DFT results

Calculations on InNbO4 (P2/c) with PBEsol yield a volume per atom of 12 A^3/atom. Experimentally, it has a volume of 11.96 Å³/atom (diffraction).
With r2SCAN, we obtain for a film with its surfaces parallel to the (10-10) planes of Ag5Al (~9 Å slab cut parallel to the {11-20} planes of the hexagonal parent structure) a workfunction of 4.3 eV.
Calculations on the (001) face of VTaO4 (P21/c) (7.5 Å slab) with HSE06 yield an ionization energy of 6.0 eV.
Calculations on iridium on the rhodium site (Ir_Rh) (next to 12 Rh) in Rh7Co (Fm-3m) (sublattice concentration 1/28) with HSE06 (remark: not the ground state) yield a DOS within ~0.4 eV of EF of 0.714 states/eV per atom, a spin polarization around the Fermi energy of -2.37 %, a net magnetic moment of the simulation cell (spin only) of 13.79 μ_B and a maximum site-projected spin moment of 2.537 μ_B.
With PBEsol+DMFT, we obtain for Pt substituting for Co in Fe5CoSi2 (P-4m2) (1 in 4) a largest persistent d-electron local moment in the paramagnet of 2.409 μ_B and a largest instantaneous d-electron local moment of 2.656 μ_B.
Calculations on Ge2Si3C3 (Pm) with rev-vdW-DF2 yield a DOS within ~0.4 eV of EF of 0.171 states/eV per atom.
With HISS, we obtain for the (010) surface of LiO3 (Imm2) (12.4 Å film) a workfunction of 7.1 eV.
With LDA, we obtain for Ru2IrCo2 (R3m) (remark: doubtful: it includes the strain energy of another functional's geometry) an enthalpy of formation of 0.1 eV/atom.
With PBEsol, we obtain for zinc on the vanadium site (Zn_V) in t-lanthanum vanadate (sublattice concentration 1/6) a substitutional energy of 10.8 eV.
With SevenNet-l3i5 (machine-learned potential), we obtain for the (110) face of chromium mononitride (CrN) (I4/m) (15.9 Å slab) a surface energy σ of 0.5 J m⁻².
With PBEsol, we obtain for the (110) face of anatase hafnia (I41/amd) (8.4 Å slab) a calculated bandgap energy of 3.9 eV. Measurements on bulk HfO2 (phase not stated) find a band gap of 5.5 eV.
With PBEsol, we obtain for a neutral V vacancy in V6IrAl (Pm-3) (32-atom cell, from the pure elements) a formation energy E_f of 3.1 eV.
With r2SCAN, we obtain for the (110) face of MgPt2Al (P4/mmm) (6.1 Å slab) a workfunction of 4.4 eV.
With HSE06+D3, we obtain for a nanosheet of ZrS2IBr (P-1) (thickness 1 layer) an ionization energy of 6.8 eV.
With AM05, we obtain for anti-CdI2-type tantalum hemicarbide a DOS within ~0.4 eV of EF of 0.297 states/eV per atom.
Calculations on Rh3Sn (Pm-3m) with PBEsol yield a DOS within ~0.4 eV of EF of 1.091 states/eV per atom.
Calculations on Sc2SbTe (R3m) with HSEsol yield a calculated bandgap energy of 0.0 eV.
With r2SCAN, we obtain for a neutral aluminum-on-platinum antisite defect (Al_Pt) in Ir3PtAl4 (P4/mmm) (supercell of 32 atoms) a DOS within ~0.4 eV of EF of 0.223 states/eV per atom.
With EV93, we obtain for Cd4HgSTe4 (R3m) a conduction-band effective mass of 0.08 mₑ.
Calculations on TaSi (P213) with PET-OMat-S (machine-learned potential) yield a volume per atom of 16 A^3/atom.
With MACE-MPA-0 (machine-learned potential), we obtain for Cr substituting for Fe (site 2 of 3) in Fe2Co3Ge (P-3m1) (1 in 12) a substitutional energy of 0.4 eV.
Calculations on Ra substituting for K (site 3 of 3) in K2SO3 (P-3m1) (1 in 12) with r2SCAN yield a unit-cell parameter a of 5.964 angstrom, a cell parameter along the c axis of 6.971 angstrom, an average nearest-neighbor distance at the 17-coordinate dopant site of 3.343 angstrom and a change in average atomic volume of 0.879 %.
With HSE06, we obtain for Mg7ReC12 (P1) (middle dopant pair) a calculated energy gap between occupied and unoccupied states of 0.000 eV.
Calculations on a neutral bismuth vacancy (V_Bi) in SrInBi2 (P4/mmm) (32 atoms per supercell, pure elements as reference) with r2SCAN+SOC (remark: doubtful: it includes the strain energy of another functional's geometry) yield a formation energy E_f of 0.8 eV.